Formula; Symmetry; System; Method; Remark; Result; measured
Al2Ga3Lu; No. 164; -; WC; -; density of electronic states g(E) within roughly 0.2 eV on either side of the Fermi level 0.218 states/eV per atom; -
NbTaC2; R-3m; -; PBEsol+DMFT; -; "largest screened d-shell local moment in the paramagnetic phase 0.024 μB; maximum instantaneous local moment of a d shell 1.656 μB; quasi-particle mass in units of the bare band mass 1.036"; -
β-TeO3; -; -; r2SCAN+D4; -; computed lowest direct band-gap energy E_dir 2.044 eV; -
Pd5Mn; No. 189; shear strain of +2.25% between the [1-100] and [11-20] directions; DFT (PBEsol); not the ground state; lowest optical phonon frequency at Γ (imaginary shown as negative) 100.1 1/cm; -
RhAg2Ru3Mo2; No. 38; keeping the Mo2Ru3Ir2Rh lattice; DFT (PBEsol); -; "electron-phonon coupling constant λ 0.395; mean free path of electrons at 300 K 6.013 nm"; -
CaSrSTe; R3m; -; RPA@r2SCAN; -; formation energy from the elements -2.19 eV per atom; -
Al4InN5; No. 119; -; hybrid DFT (HSE06); -; incompressibility 197 GPa; -
SrBaLi2P2; No. 164; -; DFT (PBEsol); -; elastic Debye temperature θ_D 355.8 K; -
Ta2O5; Cmmm; started as Cmmm; BEEF-vdW; -; volume per atom 14.2 Å³ per atom; Ta2O5 (Pmmm): volume = 12.73 Å³/atom (diffraction)
MnCr2Zr; No. 216; -; DFT (r2SCAN); doubtful: a missing or small moment may come from starting with too little spin, or none; formation energy from the elements 0.42 eV per atom; -
AuTi4SiN2; No. 187; -; PET-OMat-S (machine-learned potential); -; lowest optical phonon frequency at Γ (imaginary shown as negative) 79.11 1/cm; -
Au2PdW3Hf6; No. 65; -; WC; -; computed band gap 0.00 eV; -
TlKI2; No. 160; -; DFT (r2SCAN); -; "mean clamped-ion dielectric constant 3.664; static refractive index n(0) averaged over directions 1.914; n_e − n_o -0.006"; -
HgZn3SeTe2S; Pm; -; WC; doubtful: it includes the strain energy of another functional's geometry; formation energy from the elements -0.43 eV per atom; -
PbMgCs2SeS3; No. 8; -; SevenNet-l3i5 (machine-learned potential); -; "isotropic aggregate V_S 1.190 km/s; elastic Debye temperature θ_D 123.2 K"; -
B19 MoRh; Pmma; -; LAK; -; formation energy from the elements -0.13 eV per atom; -
Co2CdP2; No. 139; (100) in-plane biaxial strain of -0.75%; DFT (r2SCAN); -; "density of electronic states g(E) within roughly 0.2 eV on either side of the Fermi level 0.602 states/eV per atom; strain energy per atom 1.267 meV/atom; mean in-plane stress σ_∥ (positive = tensile) -2.046 GPa"; -
TaLiN2; No. 122; -; MN12-L; -; CBM effective mass 0.54 m0; -
FePt2Ni; P4/mmm; -; HSEsol; -; "density of electronic states g(E) within roughly 0.2 eV on either side of the Fermi level 0.287 states/eV per atom; near-E_F spin polarization -42.04 %; maximum atom-resolved spin moment 3.730 μB"; -
W3Ta2Ti; No. 123; -; OFR2; doubtful: it includes the strain energy of another functional's geometry; formation energy from the elements -0.03 eV per atom; -
paramontroseite VO2; Pnma; +2.4% biaxial strain in the (010) plane, other dimensions held; DFT (r2SCAN); without LO-TO splitting; highest Γ-point phonon frequency 594 1/cm; unstrained VO2 (low-temperature phase, P21/c): highest zone-centre phonon = 710 cm⁻¹ (infrared-active, E perpendicular to a_m, infrared spectroscopy)
GeTe2; P-3m1; -; vdW-DF3-opt2; -; density of electronic states g(E) within roughly 0.4 eV on either side of the Fermi level 0.636 states/eV per atom; -
La2CuSi3; P-6m2; -; optB88-vdW; -; formation energy from the elements -0.62 eV per atom; -
AlSc3N; No. 221; -; DFT (r2SCAN); -; "Poisson's ratio (Hill) 0.182; speed of sound (longitudinal, polycrystalline) 8.405 km/s; isotropic aggregate V_S 5.238 km/s; elastic Debye temperature θ_D 666.1 K"; -
Y2ZrAs3; I4/mmm; -; DFT (r2SCAN); without LO-TO splitting; highest Γ-point phonon frequency 224 1/cm; -
cubic Laves phase Pt2La; -; -; vdW-DF3-opt1; -; lowest optical phonon frequency at Γ (imaginary shown as negative) 52.61 1/cm; -
HfPtPdAu; I-4m2; -; r2SCAN+rVV10; -; volume per atom 16.4 Å³ per atom; -
AlHg2CuS4; No. 121; -; OFR2; -; hole eff. mass (directional harmonic avg.) 2.675 m0; -
Mg2PbSiSb4; I-4; -0.8% biaxial strain in the (001) plane; DFT (r2SCAN); -; "lattice parameter a 6.439 Å; unit cell dimension c 12.74 Å; density ρ 4.847 g/cc; average distance from each atom to its closest neighbor 2.684 Å; shortest bond length from Si to its first coordination sphere 2.584 Å; maximum first-shell bond length around silicon 2.584 Å"; -
IrHf2; No. 140; -; DFT (r2SCAN); -; volume per atom 19.8 Å³ per atom; -
AlY2N3; No. 71; -; optB88-vdW; -; volume per atom 13.0 Å³ per atom; -
Zn3Hg2Pb2Te7; No. 160; -; DFT (PBEsol); without LO-TO splitting; highest Γ-point phonon frequency 172 1/cm; -